Hf2IrAl3 (space group R-3m) / M06-SX / theoretical electronic band gap 0.00 eV
BaAg2Sn2 (space group I4/mmm), +1.5% biaxial strain in the (100) plane / HSE06 / theoretical electronic band gap 0.00 eV
2H-SnS2, +3.6% [0001]/[11-20] shear strain / HSE06+D3(BJ) / theoretical electronic band gap 2.31 eV; vs experiment: SnS2 (P-3m1): band gap 2.1 eV (n-type)
Ga3Al3TeSe2S3 (space group P31m) / LDA / theoretical electronic band gap 1.08 eV
RbKCa2As2 (space group P4mm), lattice parameters set to RbKCa2P2 values / DD-RSH-CAM / theoretical electronic band gap 2.48 eV
YGaSe3 (space group P3m1) / LDA / theoretical electronic band gap 0.29 eV
KRbIn2As2O (space group Cm), +0.75% [010]/[100] shear strain / PBEsol / theoretical electronic band gap 0.76 eV
MgCdS2 (space group R3m), +0.75% isotropic strain within the (0001) plane / DD-PBE0 / theoretical electronic band gap 3.24 eV
CaLaZn4 (space group Imm2) / HSE06 / theoretical electronic band gap 0.00 eV
Cd2ZnSe2Te (space group Imm2) / B1WC / theoretical electronic band gap 1.25 eV
V5Pd (space group Cmmm) / LDA / theoretical electronic band gap 0.00 eV
Sn4S7Se (space group R3m), at 3 GPa / PBEsol / theoretical electronic band gap 0.67 eV
MgLi2SnSe4 (space group I-4) / PBEsol+D3(BJ) / theoretical electronic band gap 1.81 eV; vs experiment: MgLi2SnSe4 (orthorhombic diamond-like, Pmn21): band gap 2.62 eV (powder, 300 K, UV-vis-NIR diffuse reflectance)
CuAg3Si2Se6 (space group P1), at 0.5 GPa / DD-r2SCANH / theoretical electronic band gap 1.73 eV
SrTe2 (space group C2/c) / B3PW91 / theoretical electronic band gap 1.20 eV
CsH2N (space group Cm) / HSE06 / theoretical electronic band gap 3.09 eV
HgSe (space group Pnma), -2.25% equibiaxial strain in (100), other strain components zero / r2SCAN+D3(BJ) / theoretical electronic band gap 0.35 eV; vs experiment: unstrained HgSe (F-43m): band gap 0.0 eV (zero-gap material)
MgZnO2 (space group P4/mmm) / HSE06 / theoretical electronic band gap 3.49 eV; vs experiment: Mg0.5Zn0.5O (alloy): band gap 4.5 eV (film, metastable solid solution)
Ba2ZnO2Br2 (space group C2/m) / HISS+SOC / theoretical electronic band gap 5.83 eV
K2Mg2Si2O7 (space group P-31m), at 1.5 GPa / HSE06 / theoretical electronic band gap 7.13 eV
InBiO4 (space group Cmmm) / mBJ / theoretical electronic band gap 0.81 eV
TiRuIrSn (space group I-4m2) / HSE06 / theoretical electronic band gap 0.00 eV
GaAs (space group P4/nmm) / rVV10 / theoretical electronic band gap 0.00 eV; vs experiment: GaAs (zincblende, F-43m): band gap 1.42 eV (298 K)
Si2S3O (space group C2) / r²SCAN / theoretical electronic band gap 3.81 eV